hexagonal CsVI₃ in P6₃/mmc by r²SCAN+U+rVV10 => distance to the next valence band of its spin 0.00 eV
Bi24O33(AsO4)2 in P222 by r²SCAN => nearest neighbours (As–O) 1.70 Å, nearest neighbours (Bi–O) 2.08 Å
tetragonal SrAu₂GaGe in P4/nmm by r²SCAN => resistivity times mean free path along worst axis 18.5 ×10⁻¹⁶ Ω m²
MgRh3In3 in R-3m by r²SCAN => states at the Fermi level 0.40 per eV per atom
triclinic ZnHPO₄·H₂O in P1̄ by HSE06 => calculated least direct gap 6.50 eV, calculated band gap with spin-orbit coupling 6.34 eV
monoclinic BaSb₂Se₄ in P2₁/c by r²SCAN+rVV10 => volume 30 Å³ per atom [lab value: volume 29.31 Å³/atom (diffraction)]
rhombohedral palladium in R3̄m by r²SCAN => magnetisation 0.33 T, spin polarisation at Fermi level -81 %
cubic MgCu in Pm3̄m by r²SCAN (remark: metallic, and in good metals electrons carry most of the heat) => bulk over shear modulus 1.84, longitudinal sound speed 5.25 km/s, transverse sound speed 2.95 km/s, mean sound speed 3.28 km/s, Debye temperature 395 K, minimum lattice thermal conductivity 1.0 W/(m K)